DFT results

At the DFT-r2SCAN level, Ni3Pt6Nb2Sc in C2/m shows a cell volume per atom of 14.6 Å^3/atom.
According to DFT-HSE06, Al4Ir6VTa in I4/mmm has a cell volume per atom of 13.8 Å^3/atom.
At the DFT-PBEsol level, CuNiO2 in C2/m shows a cell volume per atom of 9.3 Å^3/atom.
According to TM, SnTaBa2O6 in P4/mmm (ε_[110] = +1.5%, uniaxial) has a cell volume per atom of 14.7 Å^3/atom.
At the DFT-HSE06 level, Ti3Cu4 in I4/mmm (+1% biaxial strain in the (001) plane) shows a cell volume per atom of 14.0 Å^3/atom. Experiment gives unstrained Ti3Cu4 (I4/mmm) a volume of 13.86 Å³/atom (diffraction).
At the DFT-r2SCAN level, Cu7Si in Fm-3m shows a cell volume per atom of 11.5 Å^3/atom.
At the DFT-r2SCAN level, Al3N2P in Imm2 ((001) biaxial strain, ε = +0.8%) shows a cell volume per atom of 13.2 Å^3/atom.
According to DFT-r2SCAN, PdCoHf2Ge2 in P3m1 has a cell volume per atom of 16.4 Å^3/atom.
At the DFT (LDA) level, B4AsP3 in P-43m shows a cell volume per atom of 11.8 Å^3/atom.
According to DFT-r2SCAN, CoRh2Mo3 in P-6m2 has a cell volume per atom of 14.1 Å^3/atom.
At the rVV10 level, ScBi3Se3Te3 in R3m shows a cell volume per atom of 31.7 Å^3/atom.
At the DFT-PBEsol level, VMo4ZrN6 in R3 shows a cell volume per atom of 9.9 Å^3/atom.